BaAu3Si [I4mm], (100) face, film 4.7 angstroms in thickness by DFT-HSE06 -> computed electronic band gap 0.00 eV
Zr2CoNiSb2 [I-42d] by BEEF-vdW -> computed electronic band gap 0.00 eV
BaZrSn2O7 [C2] by DFT-HSE06 -> computed electronic band gap 4.15 eV
WTi2O6, (10-10)-oriented slab, thickness t ≈ 13 Å (ordered-cell indices), V substitution at the outermost Ti sites by DFT-HSE06 -> computed electronic band gap 0.00 eV
BaIrAs2 [Cmcm], (100) surface, 11.5 Å film by DFT-PBEsol -> computed electronic band gap 0.00 eV
NbRu3 [I4/mmm], (100) surface, 3.8 Å film by HSE03 -> computed electronic band gap 0.00 eV; vs experimental value: bulk NbRu3 (phase not stated): band gap 0 eV (a metal, no gap)
BaAuSn [P63/mmc], (11-20) surface, 7.0 Å film by r2SCAN+SOC -> computed electronic band gap 0.00 eV
MgCd3Zn2S6, (10-10)-oriented slab, thickness ≈ 12 Å, indexed as {11-20} in the underlying hexagonal cell, Te substituted for the outermost S by DFT-r2SCAN -> computed electronic band gap 2.63 eV
HfTiNi2 [R-3m] by DFT-HSE06 -> computed electronic band gap 0.00 eV
AgCu4 [P4/nmm], (100) face, film 10.8 angstroms in thickness by DFT-HSE06 -> computed electronic band gap 0.00 eV
TaNb10 [C2/m], (001) surface, 14.1 Å film by HSE12s -> computed electronic band gap 0.00 eV
BaAgBiS3 [P21/m] by HSE12 -> computed electronic band gap 2.15 eV
CaBi2O4 [C2/m], (010) surface, 8.8 Å film by DFT-HSE06 -> computed electronic band gap 3.20 eV
Pb4SnSe4Te [R-3m], (11-20) face, film 6.5 angstroms in thickness by DFT-HSE06 -> computed electronic band gap 0.21 eV; vs experimental value: bulk Pb4SnSe4Te (alloy, Fm-3m): band gap 0.14 eV (300 K, handbook value)
Ca3VN3 [Cmcm] by HISS -> computed electronic band gap 2.35 eV
tin ditelluride (SnTe2) [P-3m1], (0001) face, film 22.8 angstroms in thickness by DFT-HSE06 -> computed electronic band gap 0.00 eV